Computed values

With r²SCAN, we obtain for AlInN2 (Cm) an a of 12.12 angstrom, a unit-cell edge length b of 3.305 angstrom and a unit-cell parameter c of 5.782 angstrom.

Calculations on the (0001) surface of hexagonal Li3Sb (P63/mmc) (12.5 Å film) with GGA-PBE yield an ionisation energy of 3.1 eV. Measurements on Li3Sb (α, Na3As type, P63/mmc) find an ionisation energy of 3.9 eV (photoemissive threshold).

With r²SCAN, we obtain for MoGeSi (001) (Cmcm, no. 63) (7.0 Å slab) (remark: doubtful: it includes the strain energy of another functional's geometry) a surface energy of 2.0 J/m^2.

Calculations on PdNiGe (100) (Pmn2₁, no. 31) (5.8 Å slab) with GGA-PBEsol yield a computed E_gap of 0.0 eV.

Calculations on SiGe (112̄0) (P3̄m1, no. 164) (H-terminated 9.9 Å slab) with HSE yield an ionisation energy of 5.0 eV.

Calculations on a N substitutional on O (NO) (site 3 of 3) in Mg₃ZnO₄ (P4/mmm, no. 123) (biaxial ε_∥ = +1.6% on (001), doping level 1/16) with r2SCAN+D4 yield a total magnetization of the cell of 1 Bohr magnetons and a largest on-site spin moment of 0.324 Bohr magnetons.

Calculations on a film, in (001) orientation, of SrTe (ca. 13 Å thick, outermost strontium exchanged for barium) with HSE06@PBE yield a computed E_g^dir of 2.339 eV.

Calculations on spinel CdCr₂Se₄ with rSCAN yield a computed largest spacing between adjacent energy levels near the Fermi level of 0.794 eV and a computed energy separation between the highest filled and lowest empty states of 0.794 eV. Experimentally, it has a band gap of 1.16 eV (20 K).

With GGA-PBE, we obtain for a neutral missing Ta atom (VTa) in TiTa₂Ge₂Si₄ (C2, no. 5) (cell size N_atoms = 27) a mean outward relaxation of the nearest neighbours around the defect of -0.054 angstrom and a maximum displacement of a host atom from its unrelaxed position of 0.161 angstrom.

With r2SCAN+D3(BJ), we obtain for W₃MoS₄Te₂Se₂ (Pm, no. 6) a CBM effective mass of 0.55 m0.

Calculations on the (010) surface of CsRbCu2O4 (Amm2) (12.7 Å film) with rSCAN (remark: doubtful: it includes the strain energy of another functional's geometry) yield a surface energy of 0.2 J/m^2.

With MACE-MPA-0 (machine-learned potential), we obtain for a neutral Au vacancy in Au2Bi (Fd-3m) (24-atom cell, Au-rich) a formation enthalpy of 0.4 eV.

Calculations on MgSn₄Se₃Te₂ (Cm, no. 8) with GGA-PBE (remark: doubtful: the gap is so narrow that the bands may be inverted) yield a hole effective mass m_h* harmonically averaged over directions of 0.107 m0.

With optB88-vdW, we obtain for HfTiVN₃ (010) (Imm2, no. 44) (8.7 Å slab) (remark: doubtful) a net magnetic moment μ of 0.1 μB/atom.

Calculations on Mg2Sb3 (P-3m1) with GGA-PBE yield a volume per atom of 28 Å³ per atom.

Calculations on NbAs (100) (I4₁md, no. 109) (6.9 Å slab) with GGA-PBE yield an average distance from each atom to its closest neighbor of 2.564 angstrom, a film thickness t from the outermost nuclear positions of 5.628 angstrom and a shortest interatomic distance d_min of 2.482 angstrom.